Calculated properties

When Zr2Ag [I4/mmm, no. 139] (+1.5% (001) biaxial strain) is calculated with r²SCAN, the near-Fermi-level density of states (DOS, window half-width ≈ 0.2 eV) is 0.511 states/eV per atom, the mean magnitude of the group velocity on the Fermi surface is 4.187 10⁵ m/s, the direction-averaged ωp is 3.554 eV, the ab-plane unscreened plasma frequency is 3.532 eV, the Drude plasma energy ħω_p along the c axis is 3.598 eV and the direction-averaged ρλ is 19.78 10⁻¹⁶ Ω m².
We ran GGA-PBEsol on TiTaCN [P4/mmm] and found that its near-Fermi-level density of states (DOS, window half-width ≈ 0.2 eV) is 0.358 states/eV per atom, its mean magnitude of the group velocity on the Fermi surface is 7.689 10⁵ m/s, its shear modulus (VRH average) is 216.4 GPa, its Young's modulus (Voigt–Reuss–Hill average) is 530.0 GPa, its stiffness matrix element C11 is 596.6 GPa and its stiffness matrix element C12 is 234.8 GPa.
We ran r²SCAN on HfNbN2 [P-6m2] (on the lattice of HfWN2) and found that its near-Fermi-level density of states (DOS, window half-width ≈ 0.2 eV) is 0.417 states/eV per atom, its mean magnitude of the group velocity on the Fermi surface is 3.739 10⁵ m/s, its direction-averaged ωp is 3.914 eV, its ab-plane unscreened plasma frequency is 4.397 eV, its Drude plasma energy ħω_p along the c axis is 2.699 eV and its direction-averaged ρλ is 13.11 10⁻¹⁶ Ω m².
Measurements on Al (Fm-3m) find a C11 of 106.75 GPa (single crystal, 298 K), a C12 of 60.41 GPa (single crystal, 298 K) and a C44 of 28 GPa (fcc, single crystal, 300 K, literature measurements). We ran GGA-PBEsol on aluminum and found that its near-Fermi-level density of states (DOS, window half-width ≈ 0.2 eV) is 0.379 states/eV per atom, its mean magnitude of the group velocity on the Fermi surface is 15.05 10⁵ m/s, its stiffness matrix element C11 is 124.9 GPa, its stiffness matrix element C12 is 62.13 GPa and its stiffness matrix element C44 is 42.11 GPa.